zircon-type scandium orthovanadate
functional: PBEsol0
computed widest gap near the Fermi level: 5.021 eV
computed gap between filled and empty levels: 5.021 eV
observed: optical gap = 3.49 eV (77 K, lowest band of the luminescence excitation spectrum)

monoclinic CsRbK4Br6 (C2/m, monoclinic)
functional: EV93
electron effective mass: 0.42 m_e

hexagonal MgYCu (P-62m, hexagonal), Lu_Y, 5.56% Lu
functional: DFT (LDA)
density of states within about 0.4 eV of the Fermi level: 0.866 states/eV per atom

1T-platinum ditelluride, Nb_Pt, 11.1% Nb
functional: hybrid DFT (HSE06)
density of states within about 0.4 eV of the Fermi level: 0.282 states/eV per atom

tetragonal Fe5Al4Si (110) (P4/mmm, tetragonal), 6.0 Å film
functional: DFT (r2SCAN)
density of states within about 0.2 eV of the Fermi level: 0.512 states/eV per atom
spin polarisation near the Fermi level: -38.15 %
largest spin moment on one atom: 2.623 μB

H2Pb3O3I2 (P-1), neutral I vacancy (1-fold site), 40-atom cell, from the pure elements
functional: r2SCAN+rVV10
formation energy: 3.2 eV

rhombohedral SrLa2SnO6 (R-3, rhombohedral), K_Sr, 1 in 4
functional: PBEsol+D3
remark: doubtful: it includes the strain energy of another functional's geometry
substitution energy: 4.8 eV

rhombohedral CoPt3Ni3 (11-20) (R3m, rhombohedral), 4.0 Å film
functional: GAM
density of states within about 0.2 eV of the Fermi level: 1.613 states/eV per atom
spin polarisation near the Fermi level: -76.46 %
largest spin moment on one atom: 2.108 μB

B19 MoPt (110), 4.6 Å film
functional: DFT (LDA)
work function: 5.1 eV

orthorhombic Ta2Ir2AlSb (Fdd2, orthorhombic), neutral Ta_Al, 24-atom cell
functional: hybrid DFT (HSE06)
computed widest gap near the Fermi level: 0.436 eV
computed gap between filled and empty levels: 0.000 eV

rhombohedral ordered In0.6Ga0.4As0.8Sb0.2 (R3m, rhombohedral)
functional: MS0
remark: doubtful: it includes the strain energy of another functional's geometry
formation energy: -0.2 eV/atom

tetragonal Nb6WRh (I4/mmm, tetragonal), Pt_Rh, 1 in 4
functional: MVS
density of states within about 0.4 eV of the Fermi level: 0.734 states/eV per atom

rhombohedral Nb6Ru7 (10-11) (R-3m, rhombohedral), 13.1 Å film
functional: DFT (PBEsol)
surface energy: 2.7 J/m2

orthorhombic KAu3Sn3 (100) (Pmmn, orthorhombic), 9.3 Å film
functional: vdW-DF-C09
remark: doubtful: it includes the strain energy of another functional's geometry
surface energy: 0.8 J/m2

orthorhombic ordered Cu2Te0.5Se2.5 (Pmmn, orthorhombic), S_Se (next to 4 Cu), 1 in 20
functional: hybrid DFT (HSE06)
density of states within about 0.4 eV of the Fermi level: 0.464 states/eV per atom

trigonal Cu2Al3 (P-3m1, trigonal), Ta_Al (6-fold site), 1 in 27
functional: DFT (r2SCAN)
substitution energy: 2.1 eV

hexagonal Ti4BiN2S (11-20) (P-6m2, hexagonal), 8.0 Å film
functional: WC
remark: doubtful: it includes the strain energy of another functional's geometry
surface energy: 1.7 J/m2

tetragonal Ti2Ga5 (100) (P4/mbm, tetragonal), 13.6 Å film
functional: r2SCAN+SOC
remark: doubtful: it includes the strain energy of another functional's geometry
surface energy: 1.6 J/m2

Sc3NiZn2 (P2/m)
functional: hybrid DFT (HSE06)
density of states within about 0.4 eV of the Fermi level: 0.537 states/eV per atom

trigonal Ti3TaC2As2 (P3m1, trigonal), N_C (next to 6 Ti), 1 in 8
functional: PET-MAD-S 1.6 (machine-learned potential)
substitution energy: -1.4 eV

Cs6AlSb3 (P21/m)
functional: DFT (r2SCAN)
volume: 45 Å³/atom
observed: volume = 44.02 Å³/atom (diffraction)

tetragonal BaPt4Al4 (I4/m, tetragonal)
functional: DFT (PBEsol)
remark: without LO-TO splitting
highest zone-center phonon: 372 cm-1

monoclinic In3Al3N5P (Cm, monoclinic), Ge_Al (site 2 of 3), 1 in 9
functional: r2SCAN0
computed widest gap near the Fermi level: 0.559 eV
computed gap between filled and empty levels: 0.000 eV

monoclinic TiRe2S3Se3 (Cm, monoclinic)
functional: HSE06+D3(BJ)
remark: doubtful
hole mass (harmonic mean over directions): 1.498 m_e

In3Ga3Al2As8 (R3m), neutral Al-on-In antisite (site 1 of 3), 64-atom cell
functional: hybrid DFT (HSE06)
computed widest gap near the Fermi level: 0.775 eV
computed gap between filled and empty levels: 0.775 eV

monoclinic ordered Mg0.4Cd0.4Hg0.2Se0.2Te0.8 (Cm, monoclinic)
functional: DFT (PBEsol)
electron effective mass: 0.09 m_e

rhombohedral ordered Cd0.75Hg0.25S0.5Se0.5 (11-20) (R3m, rhombohedral), 10.5 Å film
functional: hybrid DFT (HSE06)
computed band gap: 1.9 eV

monoclinic PdNi4Cu3 (P2/c, monoclinic), Zn_Cu (site 1 of 2), 1 in 12
functional: DFT (PBEsol)
density of states within about 0.4 eV of the Fermi level: 1.229 states/eV per atom
spin polarisation near the Fermi level: -39.27 %
net spin moment of the cell: 6.922 μB
largest spin moment on one atom: 0.463 μB

monoclinic ordered Cd0.8Hg0.2S0.6Te0.4 (010) (Cm, monoclinic), 8.6 Å film
functional: BLYP
remark: doubtful: it includes the strain energy of another functional's geometry
surface energy: 0.2 J/m2

NbPd6Cu (P4/mmm), neutral Cu-on-Pd antisite (next to 4 Cu and 8 Pd), 32-atom cell
functional: DFT (PBEsol)
density of states within about 0.4 eV of the Fermi level: 0.702 states/eV per atom

hexagonal TaMo3Se6Te2 (P-6m2, hexagonal), W_Mo (site 1 of 2), 1 in 12
functional: r2SCAN+D3(BJ)
lattice constant a: 3.358 Å
mean distance from the doped site to its 6 nearest neighbours: 2.536 Å

layered LiMoO2 (R-3m)
functional: hybrid DFT (HSE06)
remark: doubtful: it includes the strain energy of another functional's geometry
formation energy: -1.8 eV/atom